DFT results

formula  space group  experiment  method  result
Be₇B₂Se₁₀  C2  -  r²SCAN  theoretical least direct gap 2.59 eV
MgFe(CO₃)₂  R3̄  -  r²SCAN+U  theoretical least direct gap 3.15 eV
MnAlSi  I4mm  -  r²SCAN  bulk modulus 189 GPa
SrBiAs2  C2/m  -  r²SCAN  formation energy -0.61 eV/atom
Mn₃Ir₄  Cmmm  -  r²SCAN  volume 13.7 Å³/atom
Cs₃Al₂F₉  R3m  -  LDA  theoretical band gap 7.21 eV
phospham  P1  -  r²SCAN  volume 14.0 Å³/atom
lithium ozonide  Fdd2  LiO3 (Imm2): volume = 9.78 Å³/atom (diffraction)  r²SCAN  volume 11.9 Å³/atom
KFe₂(PO₄)₂  R3̄  -  r²SCAN  volume 13.1 Å³/atom
NaMg₃InTe₅  C222₁  -  r²SCAN  electronic permittivity by r2SCAN 5.32
Ag₂Be₃S₄  P4̄m2  -  PBE  density 4.39 g/cm³; energy above competing phases 139 meV/atom; cohesive energy 3.76 eV/atom
(SCl₃)(PCl₆)  P3  -  r²SCAN+D4  formation energy -0.48 eV/atom
LiCaRhSn  F-43m  -  PBEsol  density 6.12 g/cm³; states at Fermi level 0.69 per eV per atom
Li3Ni2Ga3  I-42d  -  PBE  formation energy -0.36 eV/atom
C15 MgCu₂  -  volume = 14.42 Å³/atom (diffraction)  r²SCAN  volume 14.0 Å³/atom
BaSiSe3  C2/m  -  HSE06  theoretical band gap 2.96 eV